Computed values

Task: estimate the SevenNet-0 (machine-learned potential) result for Ga₄Pt₄YLa (#129) (2/2 superlattice).
Answer: volume 19.3 Å³/atom

Task: estimate the DFT-PBEsol result for Sn₂Ti₄CP (#164) (1/1 superlattice).
Answer: volume 15.9 Å³/atom

Q: What does DFT-PBEsol give for Co₄DyLaB₂C₂ (#38) (1/1 superlattice) (remark: not the ground state)?
A: The volume is 11.8 Å³/atom.

Q: What does MACE-MPA-0 (machine-learned potential) give for NbTiC (#156) (3/3 superlattice)?
A: The volume is 13.7 Å³/atom.

Q: What does PET-MAD-S 1.6 (machine-learned potential) give for Sn₂Au₂Sr (#129)?
A: The volume is 25.2 Å³/atom.

Q: What does DFT-r2SCAN give for CdMg₃Ca₂Ba₂ (#69) (1/1 superlattice)?
A: The volume is 35.3 Å³/atom.

Q: What does vdW-DF2 give for CuYMgAsP (#156) (2/2 superlattice)?
A: The volume is 21.3 Å³/atom.

Q: What does DFT-PBEsol give for Ta3Fe (Cmcm)?
A: The volume is 15.7 Å³/atom.

Q: What does DFT-HSE06 give for TaPt3 (P-6m2)?
A: The volume is 15.8 Å³/atom.
Experimentally, TaPt3 (Pmmn) has a volume of 15.39 Å³/atom (diffraction).

Q: What does DFT-r2SCAN give for TiHfC (#160) (1/1 superlattice)?
A: The volume is 15.0 Å³/atom.

Q: What does DFT-r2SCAN give for Ag₂YbLiP₂ (#164)?
A: The volume is 17.4 Å³/atom.

Task: estimate the DFT-PBEsol result for Ta5Nb5Ru2 (P2/m) (1 + 1 superlattice).
Answer: volume 16.8 Å³/atom

Q: What does DFT-PBEsol give for zircon-type lutetium orthovanadate (#141)?
A: The volume is 12.7 Å³/atom.
When it is measured, the volume is 12.80 Å³/atom (298 K, diffraction).

Task: estimate the DFT-PBEsol result for TaTiSi4 (F222) (1 + 1 superlattice).
Answer: volume 14.1 Å³/atom

Task: estimate the PET-OMat-S (machine-learned potential) result for AgCuBa₂Sb₂ (#187) (1/1 superlattice).
Answer: volume 31.1 Å³/atom

Q: What does AM05 give for TiAlB4 (P6/mmm) (1 + 1 superlattice)?
A: The volume is 8.4 Å³/atom.

Task: estimate the DFT-PBEsol result for Al₃RuNi (#65) (1/1 superlattice).
Answer: volume 13.1 Å³/atom

Q: What does DFT-PBEsol give for AlPtMg (#194)?
A: The volume is 15.8 Å³/atom.

Q: What does PET-OMat-S (machine-learned potential) give for Pd₅Fe (#65)?
A: The volume is 14.9 Å³/atom.

Task: estimate the DFT-HSE06 result for tetragonal BaO2 (I4/mmm) (remark: doubtful: two programs disagree under PBEsol).
Answer: volume 16.5 Å³/atom
Experimentally, it has a volume of 16.33 Å³/atom (diffraction).

Q: What does DFT-r2SCAN give for GeSiC (#119)?
A: The volume is 14.0 Å³/atom.

Q: What does DFT-r2SCAN give for WMoB₄ (#160) (1/1 superlattice)?
A: The volume is 9.1 Å³/atom.

Task: estimate the rev-vdW-DF2 result for TiSeHBr (#160).
Answer: volume 16.7 Å³/atom

Task: estimate the DFT-r2SCAN result for Al₂RuCu (#123) (4/4 superlattice).
Answer: volume 13.1 Å³/atom

Q: What does PET-OMat-S (machine-learned potential) give for Sn₂Nb₃Hf₃ (#155) (1/1 superlattice)?
A: The volume is 20.3 Å³/atom.

Task: estimate the MS0 result for Mg2SiAl2 (P2/m).
Answer: volume 18.0 Å³/atom

Task: estimate the SevenNet-l3i5 (machine-learned potential) result for Pd₃Ni₃Co₂Fe₂ (#6) (1/1 superlattice).
Answer: volume 12.6 Å³/atom

Q: What does PBEsol+D3(BJ) give for chalcopyrite copper aluminum disulfide (#122)?
A: The volume is 17.7 Å³/atom.
In the lab, it shows a volume of 18.38 Å³/atom (diffraction).

Q: What does PET-OMAD-S (machine-learned potential) give for PtGaNb₃Ta₃ (#148) (2/2 superlattice)?
A: The volume is 16.8 Å³/atom.

Q: What does GFN1-xTB (tight binding) give for SiGe (P21) (2 + 2 superlattice)?
A: The volume is 21.3 Å³/atom.

Q: What does optB88-vdW give for Ni₂Cu₂RhTi (#44) (1/1 superlattice)?
A: The volume is 12.5 Å³/atom.

Q: What does DFT-r2SCAN give for NbTaY₂O₈ (#82) (1/1 superlattice)?
A: The volume is 12.4 Å³/atom.